Computed values

| Formula | Space group | System | Method | Result | experimental value |
|---|---|---|---|---|---|
| LiScS2 | P63mc | - | r2SCAN+rVV10 | calculated band gap 2.2 eV | - |
| α-CuMoO₄ | P1̄, No. 2 | temperature: 300 | Boltzmann equation in the hybrid HSE06 | mean phonon Γ/ω (HSE06, 300 K) 4.4 %; fraction of the lattice thermal conductivity due to wave-like tunneling at 300 K with the HSE06 hybrid functional 35 % | - |
| Pd₅SnTe₂ | I4/mmm, No. 139 | - | r2SCAN+rVV10 | ΔH_f -0.5 eV per atom | - |
| RuAs | Pnma | - | r²SCAN | cell volume per atom 15 A^3/atom | - |
| Co3Ni4Si13As | R3 | (0001) surface, no spin | r²SCAN | specific surface energy 1.3 J/m^2 | - |
| Sn₄O₇ | P4₂/m, No. 84 | gap: G0W0, wavelength: 589, thickness: 500 | an independent-particle absorption spectrum (r2SCAN, shifted to G0W0's gap) | calculated absorption onset relative to the band gap 1.61 eV; optical constant n at 589 nm 2.22; birefringence value (Δn) at λ = 589 nm 0.258 | - |
| Mo2SiAs | P-6m2 | - | r²SCAN | cell volume per atom 15 A^3/atom | - |
| chalcopyrite BeGeN₂ | - | temperature: 300 | Boltzmann equation in r2SCAN+rVV10 | direction-averaged lattice thermal conductivity κ_L at 300 K from dispersion-corrected r2SCAN 82.2 W/(m K); minimum principal component of κ_ph(300 K) from the BTE at the r²SCAN level 77.25 W/(m K); highest-to-lowest directional ratio of lattice thermal conductivity κ_l at 300 K obtained by solving the BTE with r2SCAN force constants 1.19; mean relative spectral width of the phonon modes at 300 K from Boltzmann transport theory at the r²SCAN level 0.20 %; wave-like tunneling fraction of the lattice thermal conductivity at 300 K from the Boltzmann transport equation with r2SCAN 0.00 % | - |
| ordered Mg₀.₂₅Cd₀.₂₅Zn₀.₅Sb | P2₁, No. 4 | - | HSE | calculated smallest direct gap 1.07 eV | - |
| ordered CuBSe₁.₅S₀.₅ | C2, No. 5 | - | HSE | cell volume per atom 16 A^3/atom | - |
| Li₄Pt | I4/m, No. 87 | - | phonons alone in r2SCAN, at 300 K | electron λ_mfp (300 K, r2SCAN) 13.2 nm | - |
| LiTaN₂ (101̄7) surface | R3̄m, No. 166 | - | r2SCAN+rVV10 | specific surface energy 1.3 J/m^2 | - |
| Ba₂SiSb₄ | Cm, No. 8 | - | r²SCAN | net magnetic moment μ 0.0 μB/atom | - |
| AlRhO₃ | P6₃/mmc, No. 194 | - | r²SCAN | minimum eigenvalue of the thermal expansion tensor at T = 300 K calculated with r2SCAN 2.5 10⁻⁶/K; maximum coefficient of linear thermal expansion in any direction at 300 K (r2SCAN) 8.9 10⁻⁶/K | - |
| ZnGa₂SnAs₄ (103) surface | I4̄2m, No. 121 | - | r2SCAN+rVV10 | specific surface energy 0.9 J/m^2 | - |
| orthorhombic BeSiN₂ (110) surface | - | - | r²SCAN | ionization energy 5.5 eV | - |
| ordered RbLiHg₀.₅Cd₀.₅S₂ | P4̄m2, No. 115 | - | r²SCAN | cell volume per atom 24 A^3/atom | - |
| ordered Cd₀.₅Zn₀.₅Sb₀.₅As₀.₅ (111) surface | P2₁2₁2₁, No. 19 | - | r²SCAN | specific surface energy 0.5 J/m^2 | - |
| LiGeAsO₅ | P1̄, No. 2 | temperature: 300 | Boltzmann equation in the hybrid HSE06 | HSE06-BTE ⟨κ_l⟩ at 300 K 16.91 W/(m K); lowest principal lattice thermal conductivity κ_lat at T = 300 K with the HSE06 hybrid functional 3.64 W/(m K); lattice thermal conductivity anisotropy κ_max/κ_min at 300 K (HSE06) 6.5; mean phonon Γ/ω (HSE06, 300 K) 1.8 %; HSE06 BTE fraction of phonon thermal conductivity arising from intermode tunneling at 300 K 2.56 % | - |
| rock-salt LuSe | - | - | r²SCAN | cell volume per atom 22 A^3/atom | volume 21.67 Å³/atom (diffraction) |
| ordered Sr₂Ge₀.₅Si₀.₅B₂O₇ | P1, No. 1 | - | r²SCAN | ρ 4.19 g/cm³; energy relative to competing phases 24 meV/atom; E_coh per atom 6.23 eV per atom | - |
| PtSbAs | P2₁3, No. 198 | temperature: 300 | r²SCAN | κ_ph ∥ c (300 K, BTE, r2SCAN) 18.06 W/(m K) | - |
| BaHg₂Te₃ (101̄0) surface | P6̄2m, No. 189 | - | r2SCAN+rVV10 | specific surface energy 0.2 J/m^2 | - |
| Na₂S₅ | Pnma, No. 62 | - | DD-r2SCANH | lowest direct band-to-band transition energy minus band gap in DD-r2SCANH 0.00 eV | - |